crystal, symmetry, system, functional, remark, result, lab value
Ca₂AuGaO₄, "P4/mmm, no. 123", -, SevenNet-0 (machine-learned potential), -, formation enthalpy -1.71 eV atom⁻¹, -
AlNbO4, P-4m2, -, PET-OMAD-S (machine-learned potential), -, volume 9.8 A^3/atom, -
NbAs₂, "I4/mmm, no. 139", -, r²SCAN+rVV10, -, volume 16.6 A^3/atom, "NbAs2 (C2/m): volume = 18.01 Å³/atom (295 K, diffraction)"
Y₂GaInN₄, "R3m, no. 160", -, MACE-MPA-0+D3(BJ) (machine-learned potential), doubtful: the cell is unstable against strain in DFT, G_Hill 57.82 GPa; Young's modulus (Voigt–Reuss–Hill average) 155.2 GPa; elastic stiffness c11 256.2 GPa; elastic stiffness c12 130.6 GPa; elastic stiffness c13 95.07 GPa; elastic stiffness c33 316.4 GPa, -
Cu₂InGaO₄, "P6̄m2, no. 187", +0.75% [0001] uniaxial strain, BLYP+D3(BJ), -, computed bandgap 0.29 eV, -
Zr3HfO8, Amm2, -0.75% biaxial strain in the (001) plane, MACE-MPA-0+D3(BJ) (machine-learned potential), -, volume 11.3 A^3/atom, -
ZrPdSn, "F4̄3m, no. 216", -, DFT (PBE), -, volume 21.8 A^3/atom, volume = 21.05 Å³/atom (diffraction)
ThCr2Si2-type BaRh₂As₂, -, -1% [100] uniaxial strain, PET-MAD-S 1.6 (machine-learned potential), -, energy relative to the unstrained structure 0.848 meV/atom; uniaxial stress σ (positive in tension) -1.207 GPa, -
Ga₂HgSn, "Cm, no. 8", -, vdW-DF2, -, N(EF) 0.426 states/eV per atom, -
HfVS2Se2, -, sheet, DFT (PBE), -, spin polarization around the Fermi energy 83.68 %, -
tetragonal Cu₂HgI₄, -, +2.4% [110] uniaxial strain, DFT (LDA), -, computed minimum direct band gap 0.303 eV, "Cu2HgI4 (I-42m): band gap = 1.96 eV (film, optical measurement)"
Zn₆S₅Te, "P3m1, no. 156", -, DFT (PBEsol), -, lattice parameter along the a axis 3.871 Å; lattice parameter c 19.02 Å; density ρ 4.575 g cm⁻³; mean nearest-neighbor separation 2.339 Å, -